DFT results

Compound; Symmetry; Case; Theory; Remark; Result; observed
As₂Cu₂GeSiTe₂; R3m; superlattice, 1/1 stacking; OFR2; doubtful: it includes the strain energy of another functional's geometry; ΔEf 0.0 eV atom⁻¹; -
CoW₄; I4/m; -; optPBE-vdW; -; magnetic moment 0.3 Bohr magnetons per atom; -
BaSnN2; I-42d; -; HSE06; -; orientationally averaged effective hole mass (harmonic average) 1.290 m_e; -
HfN₂TiW₄; P2₁/m; superlattice, 2/2 stacking; r2SCAN; -; "density ρ 15.33 g/cm³; average nearest-neighbour interatomic distance 2.282 angstrom; unit-cell parameter a 6.274 angstrom; unit-cell parameter b 3.140 angstrom; lattice parameter c 10.88 angstrom; lattice parameter β (conventional cell) 90.09 degrees"; -
Nb2Te2S; C2/m; -; r2SCAN; -; density of electronic states g(E) within roughly 0.4 eV on either side of the Fermi level 0.335 states/eV per atom; -
Cu₅Mo₂Rh; Amm2; -; HSE03; -; density of electronic states g(E) within roughly 0.4 eV on either side of the Fermi level 0.586 states/eV per atom; -
Al₂AsSb; Cmmm; superlattice, 1/1 stacking; PBEsol; doubtful; "mean electronic dielectric constant ε∞ 10.57; n_avg (long-wavelength limit, mean over directions) 3.251"; -
CrMnS₄; P-6m2; superlattice, 1/1 stacking; rev-vdW-DF2; -; "density ρ 4.036 g/cm³; average nearest-neighbour interatomic distance 2.277 angstrom; unit-cell parameter a 3.049 angstrom; lattice parameter c 12.02 angstrom; average bond length from Cr to its 6 closest atoms 2.289 angstrom; average bond length from Mn to its 6 closest atoms 2.265 angstrom"; -
wurtzite InAs; P63mc; -; r2SCAN; -; "unit-cell parameter a 4.311 angstrom; lattice parameter c 7.084 angstrom; density ρ 5.526 g/cm³; average nearest-neighbour interatomic distance 2.643 angstrom; average bond length from In to its 4 closest atoms 2.646 angstrom"; "a = 4.274 Å (wurtzite); InAs (phase not stated): density = 5.67 g/cm³ (single crystal, 4 K)"
Ag₂HfHgLi₂; Cm; -; HISS; -; density of electronic states g(E) within roughly 0.4 eV on either side of the Fermi level 0.329 states/eV per atom; -
GaTiZn; P6₃/mmc; -; PBEsol; -; "density of electronic states g(E) within roughly 0.4 eV on either side of the Fermi level 0.469 states/eV per atom; modulus of rigidity (Hill average) 86.53 GPa; Young's modulus E in the Hill approximation 210.9 GPa; second-order elastic constant C11 246.3 GPa; second-order elastic constant C12 82.83 GPa; second-order elastic constant C13 66.24 GPa"; -
Mn₂NbNi₄Ta; P4/mmm; superlattice, 1/1 stacking; PET-OMat-S (machine-learned potential); -; "modulus of rigidity (Hill average) 75.44 GPa; Young's modulus E in the Hill approximation 187.3 GPa; polycrystalline Poisson's ratio ν (Hill average) 0.241; polycrystalline longitudinal sound velocity 4.684 km s⁻¹; shear sound speed (polycrystalline) 2.735 km s⁻¹; Debye temperature ΘD from the average sound velocity 386.8 K"; -
Hf₃SeTe₂; R32; -; revTPSS; doubtful: it includes the strain energy of another functional's geometry; ΔEf -0.9 eV atom⁻¹; -
FeMnZn₂Zr₄; P4/mmm; superlattice, 1/1 stacking; PBEsol; -; average volume per atom 17 Å³/atom; -
Ni₂Pt₂Ti; P2/m; superlattice, 1/1 stacking; PBEsol+DMFT; -; calculated bandgap 0.0 eV; -
Ni₆TaV; P2₁/m; superlattice, 2/2 stacking; TM; -; density of electronic states g(E) within roughly 0.4 eV on either side of the Fermi level 0.761 states/eV per atom; -
IrRuTi₂; Fm-3m; -; PBEsol+DMFT; -; "largest lasting magnetic moment of any d shell in the paramagnetic regime 0.159 μB; maximum instantaneous local moment of a d shell 1.572 μB; quasiparticle mass renormalisation 1.147"; -
cubic boron arsenide; F-43m; -; LDA; -; CBM effective mass 0.29 m_e; -
Ir₃Rh₃Sn₂; R-3m; superlattice, 1/1 stacking; LDA; doubtful: it includes the strain energy of another functional's geometry; ΔEf -0.1 eV atom⁻¹; -
SrEu2Bi2; P-3m1; -; PBEsol; -; average volume per atom 37 Å³/atom; -
CuPdTe₄; P2/m; -; HSEsol; -; average volume per atom 24 Å³/atom; -
hcp palladium; -; -; HSE06; -; average volume per atom 15 Å³/atom; Pd (Fm-3m): volume = 14.75 Å³/atom (diffraction)
BCW; P2/m; superlattice, 1/1 stacking; r2SCAN; -; average volume per atom 9 Å³/atom; -
Ti2TaMoCu2; P21/m; 2 + 2 superlattice; HSE06; -; ΔEf -0.1 eV atom⁻¹; -